## rhombohedral boron subphosphide [R-3m, no. 166], at 5 GPa
HSEsol results
calculated Eg^dir: 3.424 eV

## Al3GaS4Se2 [Cm]
DFT (r2SCAN) results
formation energy: -1.09 eV per atom

## orthorhombic Au3Ag2 [Immm, no. 71]
SevenNet-0 (machine-learned potential) results
frequency of the lowest Γ-point optical mode (negative values denote imaginary frequencies): 36.23 1/cm

## monoclinic Al3GaS2Se4 [Cm, no. 8]
vdW-DF3-opt2 results
remark: doubtful: it includes the strain energy of another functional's geometry
mixing energy relative to Ga2SSe2 and Al2SSe2 in the I41md structure: 2.122 meV atom⁻¹

## monoclinic NaZrPO5 [C2/c, no. 15]
DFT (r2SCAN) results
average ε∞: 3.162
orientationally averaged refractive index in the long-wavelength limit: 1.778

## orthorhombic ScIrGa2 [Cmcm, no. 63], -3% uniaxial strain along [010]
DFT (PBEsol) results
frequency of the lowest Γ-point optical mode (negative values denote imaginary frequencies): 74.16 1/cm

## triclinic dicalcium diarsenate [P-1, no. 2]
DFT (PBEsol) results
frequency of the lowest Γ-point optical mode (negative values denote imaginary frequencies): 63.53 1/cm
average ε∞: 3.380
orientationally averaged refractive index in the long-wavelength limit: 1.838

## tetragonal CdSiN2 [I-42d, no. 122]
M06-HF results
calculated VBM–CBM gap: 9.44 eV

## LiTi2C [R3m]
r2SCAN+SOC results
N(E) within ~0.2 eV of EF: 0.862 states/eV per atom
average band velocity magnitude at EF: 2.005 10⁵ m/s

## L12 Mn3Ge [Pm-3m, no. 221], -2.4% uniaxial strain along [001]
DFT (PBEsol) results
N(E) within ~0.2 eV of EF: 1.106 states/eV per atom
average band velocity magnitude at EF: 1.910 10⁵ m/s
spin polarization near the Fermi level: 60.37 %
max. atomic spin moment ms: 1.694 μB
energy relative to the unstrained structure: 1.168 meV atom⁻¹
uniaxial stress (tension positive): -1.310 GPa
experiment: unstrained Mn3Ge (Pm-3m): ordered moment 0.87 μB (powder, for Mn, saturation magnetisation per Mn)

## rhombohedral Sc6TeS12 [R-3, no. 148]
hybrid DFT (HSE06) results
formation energy: -1.54 eV per atom

## hexagonal Sc3In4Si2 [P-62m, no. 189]
DFT (PBEsol) results
calculated VBM–CBM gap: 0.00 eV

## L12 FePd3 [Pm-3m], +3% biaxial strain in the (110) plane
DFT (r2SCAN) results
N(E) within ~0.2 eV of EF: 0.587 states/eV per atom
average band velocity magnitude at EF: 3.942 10⁵ m/s
spin polarization near the Fermi level: -45.40 %
max. atomic spin moment ms: 3.611 μB
energy relative to the unstrained structure: 24.67 meV atom⁻¹
⟨σ∥⟩ (tension positive): 8.789 GPa
experiment: unstrained FePd3 (ordered AuCu3 type, Pm-3m): ordered moment 2.73 μB (for Fe)

## rock-salt tantalum(IV) carbide [Fm-3m, no. 225]
DFT (PBEsol) results
formation energy: -0.67 eV per atom
experiment: formation enthalpy -144.63 kJ/mol (298 K)

## orthorhombic CdZn2Te3 [C2221, no. 20]
hybrid DFT (HSE06) results
calculated Eg^dir: 1.925 eV

## tetragonal Mg2MoPt3 [P4/mmm, no. 123]
MACE-MPA-0 (machine-learned potential) results
frequency of the lowest Γ-point optical mode (negative values denote imaginary frequencies): 60.37 1/cm